DFT results

In3Ga2P2As3 (space group R3m, rhombohedral) by PBEsol (remark: without LO-TO splitting) → highest-frequency Γ mode without LO–TO splitting 348 cm⁻¹
calcium pyroniobate (Ca2Nb2O7) (space group C2/m, monoclinic) by r2SCAN → ⟨ε_∞⟩ 3.367, directionally averaged long-wavelength refractive index 1.835 [lab value: Ca2Nb2O7 (P21): refractive index = 2.16 (single crystal, middle principal value)]
In3Al2P2Sb3 (space group R3m, rhombohedral), -1.5% biaxial strain in the (0001) plane by r2SCAN → unit cell dimension a 4.280 Å, lattice parameter c 53.58 Å, D_calc 4.839 g/cc, mean nearest-neighbour distance 2.575 Å, d_min(In–first shell) 2.561 Å, d_max from In to its first coordination shell 2.833 Å
anatase hafnium oxide by PBEsol → mean atomic volume 13.9 A^3/atom [lab value: HfO2 (P21/c): volume = 11.53 Å³/atom (diffraction)]
V6Pd2CuAu (space group Amm2, orthorhombic), -2% uniaxial strain along [001] by optB86b-vdW → DOS within ~0.2 eV of E_F 0.879 states/eV per atom
In3AlP2As2 (space group Amm2, orthorhombic) by HSE06 → mean atomic volume 25.6 A^3/atom
HfV4Se10 (space group P-3m1) by r²SCAN+rVV10 (remark: without LO-TO splitting) → highest-frequency Γ mode without LO–TO splitting 299 cm⁻¹
A15 Nb3Pt by r2SCAN → unit cell dimension a 5.169 Å, D_calc 11.40 g/cc, mean nearest-neighbour distance 2.661 Å, avg. distance from Pt to its 12 NNs 2.889 Å [lab value: a = 5.15 Å (experimental value quoted from earlier compilations), density = 11.5 g/cm³]
AgGaGeSe4 (space group I-4), -1.2% uniaxial strain along [100] by evGW0@r²SCAN → calculated band gap 2.37 eV [lab value: unstrained Ag0.5Ga0.5Ge0.5Se2 (alloy, I-42d): band gap = 2.01 eV (UV-Vis diffuse reflectance)]
Sr2AgAu4Sb3 (space group P-4m2, tetragonal) by optB88-vdW → DOS within ~0.2 eV of E_F 0.313 states/eV per atom
tricopper silicide (Cu3Si) (space group Pmmm, orthorhombic) by MACE-MPA-0 (machine-learned potential) → E_form 0.00 eV/atom [lab value: Cu3Si (phase not stated): formation enthalpy = -13.6 kJ/mol, or -0.0352 eV/atom]
Ca2Rh3Cd (space group R-3m) by PET-OMat-S (machine-learned potential) (remark: without LO-TO splitting) → highest-frequency Γ mode without LO–TO splitting 246 cm⁻¹
Ge3Si5C8 (space group P3m1, trigonal) by r2SCAN → E_form -0.09 eV/atom
BaEu4Ca (space group P4/mmm, tetragonal) by PBEsol → polycrystalline transverse sound velocity 1.302 km/s, Θ_D (elastic) 124.3 K
AuIn2Ga (space group R3m, rhombohedral) by r2SCAN → mean atomic volume 23.4 A^3/atom
Cu3Al (space group I4/mmm, tetragonal) by LDA → DOS within ~0.2 eV of E_F 0.308 states/eV per atom, average band velocity magnitude at E_F 9.696 10⁵ m/s
Sc2InYN4 (space group R-3m, rhombohedral) by LDA → electron effective mass m* 0.38 m_e
HfSi5C4Ge2 (space group P3m1, trigonal) by PBEsol → DOS within ~0.4 eV of E_F 0.246 states/eV per atom
Ba2MnTeO6 (space group Fm-3m) by r2SCAN (remark: not the ground state) → mean atomic volume 13.9 A^3/atom [lab value: volume = 13.91 Å³/atom (diffraction)]
Ru2IrAg (space group Pmmm, orthorhombic) by PBEsol+DMFT → calculated band gap 0.00 eV
LiSrCuCl5F (space group P1, triclinic) by r2SCAN → highest Γ-point phonon frequency of the simulation cell 391.4 cm⁻¹, highest spin moment of any atom 0.876 μ_B, ΔH_mix relative to LiSrCuF6 (P312) and LiSrCuCl6 (P312) -5.159 meV per atom
CaAg2Cu4 (space group I4/mmm, tetragonal) by r²SCAN-L (remark: doubtful: it includes the strain energy of another functional's geometry) → E_form 0.00 eV/atom
GaAl5N6 (space group P3m1, trigonal) by TASK → calculated direct band gap 4.624 eV
HP-bismuth oxide (space group P31c, trigonal), +0.8% biaxial strain in the (0001) plane by PBEsol (remark: without LO-TO splitting) → highest-frequency Γ mode without LO–TO splitting 537 cm⁻¹
MnCo2Sn (space group Fm-3m, cubic), +1.5% biaxial strain in the (001) plane by PBEsol (remark: without LO-TO splitting) → highest-frequency Γ mode without LO–TO splitting 244 cm⁻¹
Ti3VRh2Pt2 (space group Fmmm, orthorhombic) by r²SCAN+SOC (remark: not the ground state; doubtful: it includes the strain energy of another functional's geometry) → ΔH_mix relative to V2RhPt (P4/mmm) and Ti2RhPt (P4/mmm) 20.38 meV per atom
RbLi2F3 (space group I4/mmm) by r²SCAN-L → electron effective mass m* 0.59 m_e
LiCdP (space group R-3m, rhombohedral) by r2SCAN → mean atomic volume 19.1 A^3/atom
IrAsSe (space group P2_13, cubic) by PBEsol → mean atomic volume 17.5 A^3/atom
scheelite-type calcium tungstate by SCAN+rVV10 → mean atomic volume 12.9 A^3/atom [lab value: volume = 13.03 Å³/atom (diffraction)]
In2Al3N5 (space group I-4m2, tetragonal) by r2SCAN → lowest zone-center optical phonon frequency (negative if imaginary) 89.56 cm⁻¹
AgCd2InS4 (space group I-42m, tetragonal) by PBEsol → mean atomic volume 24.3 A^3/atom